Simulation summary

With MACE-MPA-0 (machine-learned potential), we obtain for trigonal Sn₆SSe₃Te₂ (P3m1) a cell volume per atom of 29.1 Å³/atom. With DFT-r2SCAN, we obtain for rhombohedral K₄ScTaCl₁₂ (potassium scandium tantalum chloride) (R3̄m) (remark: doubtful: it includes the strain energy of another functional's geometry) a formation energy per atom of -2.08 eV/atom. Calculations on tetragonal zirconia (P4₂/nmc) (+3% biaxial strain in the (001) plane) with DFT-HSE06 yield a computed smallest direct gap of 5.195 eV. In experiments on ZrO2 (tetragonal, P42/nmc), the smallest direct gap is 5.87 eV (film, nanostructure, 5 nm layers in Al2O3 nanolaminate, Al2O3 absorption subtracted, optical transmission and reflection). With EAM (force field), we obtain for Al (Fm-3m) a cell volume per atom of 16.6 Å³/atom. As measured, it has a volume of 16.60 Å³/atom (diffraction). With DFT (LDA), we obtain for tetragonal CaSn₂Pb intermetallic (P4/mmm) (on the lattice of LaSn2Pb) (remark: doubtful) a DOS near EF (about ±0.2 eV) of 0.369 states/eV per atom and an average Fermi velocity of 5.387 10⁵ m/s. Calculations on rhombohedral Ru₂PdNi₂Si₁₀ (ruthenium palladium nickel silicide) (R3m) with PET-OMat-S (machine-learned potential) yield a Voigt–Reuss–Hill shear modulus of 25.46 GPa, an E_VRH of 72.16 GPa, a second-order elastic constant C11 of 176.3 GPa, a second-order elastic constant C12 of 121.7 GPa, a second-order elastic constant C13 of 133.0 GPa and a second-order elastic constant C33 of 175.6 GPa. With EAM (force field), we obtain for tetragonal Fe₂Co₃Ni₃ intermetallic (P4mm) a Voigt–Reuss–Hill shear modulus of 60.32 GPa, an E_VRH of 160.7 GPa, a second-order elastic constant C11 of 193.4 GPa, a second-order elastic constant C12 of 143.4 GPa, a second-order elastic constant C13 of 143.1 GPa and a second-order elastic constant C33 of 192.6 GPa. Calculations on Ag2Ga (P-62m) with DFT-PBE yield a cell volume per atom of 17.4 Å³/atom. With DFT-PBEsol, we obtain for orthorhombic YRbOTe (Pmm2) a longest Y–X distance (X = first-shell neighbor) of 2.139 Å. Calculations on α-tin (Fd3̄m) (+1.6% uniaxial strain along [001], other dimensions held) with GFN1-xTB (tight binding) yield a lowest optical phonon frequency at Γ (imaginary shown as negative) of 209.8 cm^-1. Calculations on hexagonal ordered Sc₀.₅Al₀.₅N (P6̄m2) with DFT-r2SCAN yield a formation energy per atom of -1.62 eV/atom. With DFT (LDA), we obtain for trigonal Al₄B₂N₃P₃ (P3m1) (remark: doubtful: it includes the strain energy of another functional's geometry) a formation energy per atom of -0.60 eV/atom. With DFT-r2SCAN, we obtain for trigonal PbSiC₂ (P3m1) a formation energy per atom of 0.79 eV/atom. With DFT-PBE, we obtain for tetragonal K₂MgNi₄Ge₃ (potassium magnesium nickel germanide) (I4/mmm) a net magnetic moment μ of 0.00 Bohr magnetons per atom. Calculations on NiSi (Pmmn) (-2.4% uniaxial strain along [010]) with DFT-PBEsol yield a DOS near EF (about ±0.2 eV) of 0.283 states/eV per atom, an average Fermi velocity of 5.755 10⁵ m/s, a strain energy Es of 1.078 meV/atom and a uniaxial tensile stress (negative in compression) of -1.111 GPa. With GW (G0W0 from LDA), we obtain for hexagonal bismuth tellurochloride (P6₃mc) (-0.8% biaxial strain in the (0001) plane) a computed E_gap of 1.85 eV. Experiment gives BiTeCl (P63mc) a band gap of 0.77 eV (an absorption edge that doping may raise slightly, at 5 K, by infrared transmission, on thin flakes).